compound & space group & system & expt. & functional & remark & result \\
\hline
orthorhombic LiAuO & No. 67 & - & - & revPBE & - & hole mass (harmonic mean over directions) 0.530 m_e \\
Be2NiAgAl2 & Pm & at 12 GPa & - & PET-OMAD-S (machine-learned potential) & - & volume 11.8 Å³/atom \\
orthorhombic GaP & No. 42 & - & GaP (zinc blende, F-43m): band gap = 2.26 eV (indirect) & rev-vdW-DF2 & doubtful: the gap is so narrow that the bands may be crossed or inverted & computed band gap 0.03 eV \\
orthorhombic AlTaO4 & No. 60 & ε_[010] = +1%, uniaxial & - & HSE06@PBE & - & computed band gap 5.27 eV \\
GeBiSbTe4 & P2/m & +1% biaxial strain in the (100) plane & - & DFT-PBE & - & lattice constant a 7.448 Å; lattice constant b 4.390 Å; lattice constant c 13.80 Å; density 6.856 g/cm³; mean distance to the nearest neighbour 3.003 Å; shortest distance from Te to its first shell of neighbours 2.957 Å \\
monoclinic Ta3NbO8 & No. 10 & - & - & DFT (LDA) & - & volume 11.4 Å³/atom \\
T′-La2PdO4 & I4/mmm & at 2 GPa & - & r2SCAN+rVV10 & - & computed band gap 0.00 eV \\
cubic NaCrSiO4 & No. 198 & - & - & PBE+U & - & largest spin moment on one atom 2.860 μB \\
orthorhombic TlI & - & - & volume = 38.86 Å³/atom (diffraction) & r2SCAN+rVV10 & - & volume 38.5 Å³/atom \\
monoclinic SrAg4CaO4 & No. 5 & - & - & DFT-PBE & - & computed smallest direct gap 1.423 eV \\
ReCu2Cl6 & R-3 & - & - & rSCAN & not the ground state & hole mass (harmonic mean over directions) 2.163 m_e; largest spin moment on one atom 2.326 μB \\
Co3CAs & Cmcm & - & - & DFT-PBE & - & largest spin moment on one atom 0.000 μB \\